DFT results

formula; symmetry; system; method; remark; result; measured
Al₂Mg₂N₈Si₃Zn; No. 6; -; PBEsol; -; "mean distance from Zn to its 4 nearest neighbours 2.027 Å; mean distance from Mg to its 4 nearest neighbours 2.019 Å"; -
wolframite-type O₄ScTa; -; (001) face, 5.1 Å thick layer; LDA; -; ionization potential 7.16 eV; -
CHfNW; No. 156; neutral C vacancy, 36-atom simulation cell, with respect to the elemental phases; PBE; -; defect formation energy 2.29 eV; -
NiPdSi₂; No. 26; (110) face, 8.8 Å thick layer; PBEsol; -; "mean distance to the nearest neighbour 2.299 Å; distance between the film's outermost nuclei 7.432 Å; shortest distance between two atoms 2.229 Å"; -
stishovite (O₂Si); -; neutral native O interstitial, 24-atom host supercell, O-rich regime; MACE-MPA-0 (machine-learned potential); -; defect formation energy 5.37 eV; -
Fe₆Ge₄Li; No. 166; (0001) face, 6.4 Å thick layer; LDA; -; net moment 0.92 μB per atom; -
TiV2W3N6; Imm2; -; r²SCAN; -; "density 11.37 g/cm³; mean distance to the nearest neighbour 2.122 Å; lattice constant a 5.514 Å; lattice constant b 8.498 Å; lattice constant c 4.896 Å; mean distance from V to its 6 nearest neighbours 2.134 Å"; -
tetradymite (Bi₂STe₂); -; 2D slab, number of layers: 1; optB88-vdW; -; calculated band gap 0.96 eV; bulk Bi2STe2 (R-3m): band gap = 0.22 eV (polycrystal, from the Seebeck coefficient against temperature)
HfO₄Sn; No. 65; (010) face, 13.6 Å thick layer; HSE06@PBE; -; ionization potential 8.72 eV; -
face-centered cubic Pd; -; -; PBEsol; -; bulk modulus 205 GPa; bulk modulus = 180.8 GPa (300 K)
Al₂GeO₇Si; No. 8; (010) face, 3.9 Å thick layer; PBEsol; -; "mean distance to the nearest neighbour 1.755 Å; distance between the film's outermost nuclei 2.922 Å; shortest distance between two atoms 1.682 Å"; -
MoNbS₄; No. 187; neutral Nb on the Mo site, 24-atom simulation cell, with respect to the elemental phases; PBE; doubtful: it includes the strain energy of another functional's geometry; defect formation energy -0.49 eV; -
CoNiSi₄; No. 129; (100) face, 3.8 Å thick layer; PBE; -; work function 4.64 eV; -
Ag2GeO3; Pmmn; (100) surface, 4.6 Å film; PBEsol; -; surface energy 0.78 J/m²; -
AsGa₂P; No. 12; (100) face, 19.7 Å thick layer; PBE; -; surface energy 0.92 J/m²; -
AlIn₂N₄Sc; No. 65; neutral In on the Al site, 32-atom simulation cell, with respect to the elemental phases; PBEsol; -; defect formation energy 2.35 eV; -
GeO₄Si; No. 65; neutral Ge vacancy, supercell of 24 atoms; PBE+D3(BJ); doubtful: the moment doesn't fit the electron count, so bands are partly filled on this k-mesh; "net spin moment of the cell 3.447 μB; largest spin moment on one atom 0.397 μB"; -
CoNiPd; No. 156; -; PET-OMat-S (machine-learned potential); -; volume 12.5 Å³ per atom; -
zincblende CdO; -; (110) face, 3.6 Å thick layer; HSE06; -; ionization potential 6.55 eV; -
YScIn2N4; P4/mmm; -; PBEsol; -; density of states within about 0.4 eV of the Fermi level 0.021 states/eV per atom; -
AlGaIn₂N₄; No. 82; neutral Al on the Ga site, 32-atom simulation cell, with respect to the elemental phases; PBE; -; defect formation energy -1.82 eV; -
CdMgSe₂; No. 156; (11-20) face, 10.7 Å thick layer; PBEsol; -; surface energy 0.38 J/m²; -
wurtzite AlAs; -; -; PBEsol; -; volume 22.9 Å³ per atom; AlAs (F-43m): volume = 22.67 Å³/atom (diffraction)
Li2BaCaH6; Fm-3m; -; PBEsol; -; energy of formation -0.53 eV per atom; -
CGe₂Si₅; No. 82; neutral Ge on the Si site (next to 1 C), 32-atom simulation cell, with respect to the elemental phases; r²SCAN; -; defect formation energy 0.27 eV; -
MgS₄SeZn₄; No. 160; (11-20) face, 5.9 Å thick layer; PBEsol+D3; -; electron affinity 3.13 eV; -
Bi₃Pt₂Sb; No. 148; (0001) face, 7.9 Å thick layer; PBE; doubtful: it includes the strain energy of another functional's geometry; surface energy 0.44 J/m²; -
Hf₂O₈TiZr; No. 3; -; PBE; -; "lattice constant a 5.595 Å; lattice constant b 5.601 Å; lattice constant c 5.922 Å; density 6.330 g/cm³; mean distance to the nearest neighbour 2.018 Å; β of the conventional cell 118.1 °"; -
Cd₂P₄Sb₂Zn; No. 111; -; PBE; -; bulk modulus 52 GPa; -
MoTe₂; No. 11; -; r²SCAN+rVV10; -; density of states within about 0.4 eV of the Fermi level 0.306 states/eV per atom; -
PdCd3; Pm-3m; neutral Cd interstitial, 32-atom cell, Pd-rich; vdW-DF-cx; doubtful: it includes the strain energy of another functional's geometry; defect formation energy 3.40 eV; -
Se; Pm-3m; -; PBE+D3; -; volume 22.3 Å³ per atom; Se (P21/c): volume = 29.25 Å³/atom (150 K, diffraction)